Computed values

compound & symmetry & case & theory & remark & result & experimental value \\
\hline
cubic perovskite CsCaF3 & Pm-3m & - & GLLB-SC & - & theoretical lowest direct bandgap 12.82 eV & - \\
CaPb$_3$ & Pm$\bar{3}$m & - & DFT-PBE & doubtful & electronic density of states near the Fermi level (within about 0.4 eV) 0.513 states/eV per atom & - \\
Al$_2$Ge & I4/mcm & in the Hf$_2$Ge lattice & DFT-PBEsol & - & out-of-plane (c-axis) ρλ product 5.960 10⁻¹⁶ Ω m² & - \\
Co$_2$ZrSi$_2$ & I4/mmm & P = 5 GPa & DFT (LDA) & - & theoretical bandgap 0.00 eV & - \\
LiScS$_2$ & R$\bar{3}$m & - & PBEsol on HSE06 bands + spin-orbit coupling & - & 300 K electron mobility averaged over x, y and z 70.25 cm² V⁻¹ s⁻¹; mobility of electrons within the basal plane at room temperature 76.32 cm² V⁻¹ s⁻¹; c-axis electron mobility at room temperature 58.12 cm² V⁻¹ s⁻¹; hole mobility at room temperature averaged over x, y and z 35.20 cm² V⁻¹ s⁻¹; 300 K ab-plane hole mobility μ$_h$ 44.17 cm² V⁻¹ s⁻¹; 300 K hole mobility along the crystallographic c axis 17.27 cm² V⁻¹ s⁻¹ & - \\
Li$_2$PdSb & F$\bar{4}$3m & in the Li$_2$PdAl lattice & rev-vdW-DF2 & - & electronic density of states near the Fermi level (within about 0.2 eV) 0.278 states/eV per atom; Fermi-surface average of v$_F$ 8.647 10⁵ m/s & - \\
zincblende CdTe & F$\bar{4}$3m & - & r2SCAN+D3(BJ) & - & volume 34.7 Å^3/atom & volume 34.01 Å³/atom (diffraction) \\
LiBePS$_4$ & I$\bar{4}$ & - & rVV10 & - & conduction-band effective mass 1.28 mₑ & - \\
BeMgZnTe$_3$ & P3m1 & - & DFT-PBEsol & - & volume 27.6 Å^3/atom & - \\
cubic GaP & - & +0.75% (001) biaxial strain & DFT-PBEsol & - & B$_0$ 82 GPa & unstrained GaP (F-43m): bulk modulus 88.7 GPa \\
2H-AlN & - & -0.75% (0001) biaxial strain & PET-MAD-S 1.6+D3(BJ) (machine-learned potential) & - & volume 10.2 Å^3/atom & unstrained AlN (P63mc): volume 10.43 Å³/atom (diffraction) \\
Cd$_4$Se$_3$S & P$\bar{4}$3m & - & PET-OMAD-S (machine-learned potential) & - & isotropic shear modulus μ (Hill approximation) 14.52 GPa; isotropic Young's modulus in the Voigt–Reuss–Hill (VRH) scheme 39.94 GPa; ω$_{max}$(Γ) of the simulation cell 251.9 1/cm; ΔE$_{mix}$ vs. F$\bar{4}$3m CdS and F$\bar{4}$3m CdSe 3.798 meV/atom; Hill-averaged Poisson ratio 0.375; longitudinal wave speed c$_L$ in a polycrystal 3.645 km s⁻¹ & - \\
LiBGeO$_4$ & I$\bar{4}$ & -0.8% (001) biaxial strain & DFT-PBEsol & without LO-TO splitting & highest Γ-point phonon frequency 926 1/cm & - \\
B$_2$NP & P3m1 & +5.4% shear deformation between [11$\bar{2}$0] and [1$\bar{1}$00] & DFT-PBEsol & - & mean NN distance 1.669 Å; min. B–1NN distance 1.589 Å; longest center-to-vertex distance in the B coordination polyhedron 1.815 Å & - \\
NbP$_2$ & P6/mmm & - & DFT-r2SCAN & - & volume 14.8 Å^3/atom & - \\
LuAuGe & P6$_3$mc & P = 4 GPa & DFT-PBEsol & doubtful & electronic density of states near the Fermi level (within about 0.2 eV) 0.141 states/eV per atom & - \\
HfTaNbN$_3$ & I4mm & - & DFT-PBEsol & - & lowest optical-branch frequency at the BZ center (negative for an imaginary mode) 90.56 1/cm & - \\
TiVMoC$_2$ & R3m & - & DFT-PBE & doubtful: it includes the strain energy of another functional's geometry & ΔH$_f$ -0.54 eV/atom & - \\
K2NiF4-type Sr$_2$TiO$_4$ & - & -1% (001) biaxial strain & WC & - & orientationally averaged effective hole mass (harmonic average) 1.408 mₑ; E(ε) − E(0) 2.514 meV/atom; mean in-plane stress σ$_∥$ (positive = tensile) -3.066 GPa & - \\
NbGa3 & I4/mmm & on the lattice of NbAl3 & DFT-PBEsol & doubtful & out-of-plane (c-axis) ρλ product 37.45 10⁻¹⁶ Ω m² & - \\
RuIr & P4/mmm & - & DFT-PBEsol & - & longitudinal wave speed c$_L$ in a polycrystal 6.293 km s⁻¹; polycrystalline transverse sound velocity 3.742 km s⁻¹; Debye temperature from elastic constants 515.7 K & - \\
CsCl-type RhAl & - & P = 3 GPa & DFT-r2SCAN & - & bulk resistivity at room temperature 4.0 μΩ·cm & - \\
hexagonal diamond Si & - & uniaxial strain ε = +0.8% along [11$\bar{2}$0] & DFT-PBEsol & without LO-TO splitting & highest Γ-point phonon frequency 502 1/cm & unstrained Si (4-layer polytype, P63/mmc): highest zone-centre phonon 516 cm⁻¹ (powder, Raman at room temperature) \\
Al$_2$BSb$_3$ & I$\bar{4}$m2 & - & DFT-PBEsol & doubtful: the gap is so narrow that the bands may be crossed or inverted & theoretical lowest direct bandgap 0.099 eV & - \\
HfAl$_3$ & Pm$\bar{3}$m & in the HfIr$_3$ lattice & DFT-r2SCAN & - & electronic density of states near the Fermi level (within about 0.2 eV) 0.372 states/eV per atom; Fermi-surface average of v$_F$ 8.803 10⁵ m/s & - \\
zincblende BP & - & - & DFT-PBEsol & - & mean κ$_{lat}$ (T = 300 K) 504.0 W/(m K); isotopically pure lattice thermal conductivity κ$_{pure}$ at room temperature, averaged over x, y and z 564.0 W/(m K) & thermal conductivity 490 W/(m K) (295 K, time-domain thermoreflectance) \\
NaTaAs$_2$ & R$\bar{3}$m & - & SevenNet-l3i5 (machine-learned potential) & - & lowest optical-branch frequency at the BZ center (negative for an imaginary mode) 89.75 1/cm & - \\
rocksalt CsI & - & - & DFT-PBE & - & volume 60.4 Å^3/atom & CsI (Pm-3m): volume 47.62 Å³/atom (diffraction) \\
LiCu & P4/mmm & - & DFT-PBEsol & doubtful: the cell and its end members may not have kept one structure & mixing enthalpy (reference states: Li and Cu, both in space group Fm$\bar{3}$m) 28.74 meV/atom & - \\
Li$_2$CN$_2$ & I4/mmm & uniaxial strain ε = +1% along [001] & DFT-PBEsol & - & elastic tensor component C$_{13}$ 41.67 GPa; elastic tensor component C$_{33}$ 145.0 GPa; elastic tensor component C$_{44}$ 7.89 GPa; E(ε) − E(0) 0.326 meV/atom; uniaxial stress σ (positive in tension) 1.021 GPa; Hill-averaged Poisson ratio 0.352 & - \\
Al4SbP3 & P-43m & - & DFT-PBEsol & - & crystallographic density D$_x$ 2.992 g/cm³; mean NN distance 2.422 Å; a-axis lattice constant 5.636 Å; Sb–neighbour distance averaged over the 4 closest atoms 2.570 Å; P–neighbour distance averaged over the 4 closest atoms 2.400 Å & - \\
TiNbCAs & P4/mmm & - & DFT-PBEsol & - & volume 13.9 Å^3/atom & - \\